Simulation summary

In experiments on CdCeCsSe3 (Cmcm), the volume is 32.91 Å³/atom (153 K, diffraction). r²SCANh gives CdCeCsSe<sub>3</sub> [Cmcm] a volume of 34.0 Å³ per atom.